As measured, ReB2 (P63/mmc) has a volume of 9.08 Å³/atom (diffraction). B3LYP predicts that hexagonal ReB2 (P63/mmc) has a mean atomic volume of 9 A^3/atom.

Measurements on BaF2 (Fm-3m) find an electronic permittivity of 2.15 (fluorite, 298 K). r2SCAN with independent particles and r2SCAN's gap predicts that cubic BaF2 (Fm-3m) (on the r2SCAN structure) has a high-frequency dielectric constant of 2.38.

r2SCAN-L gives monoclinic TaNi₃ a spin moment of nickel of 0.00 μ_B.

Experiment gives Li2ZnSnSe4 (Pc) a band gap of 2.0 eV (monoclinic). DD-r2SCANH with spin-orbit coupling gives Li₂ZnSnSe₄ (Pc) (structure from r2SCAN relaxation) a calculated band gap Eg of 3.0 eV.

Measurements on Si3N4 (Fd-3m) find a = 7.738 Å (spinel-type high-pressure modification). DFT (r2SCAN) predicts that γ-trisilicon tetranitride has a lattice constant a of 7.720 angstrom.

As measured, HfPdSn (F-43m) has a = 6.299 Å (diffraction). PBE0 predicts that half-Heusler HfPdSn has a lattice constant a of 6.318 angstrom.

Experimentally, NaClO3 (P213) has a formation enthalpy of -365.8 kJ/mol, or -0.7583 eV/atom (cubic). vdW-DF-cx predicts that cubic sodium chlorate has a ΔHf of -0.8 eV atom⁻¹.

In experiments on PbF2 (Fm-3m), the highest zone-centre phonon is 257 cm⁻¹ (300 K, Raman scattering). BLYP gives fluorite-type plumbous fluoride (remark: without LO-TO splitting) a highest optical phonon frequency at Γ of 232 cm-1.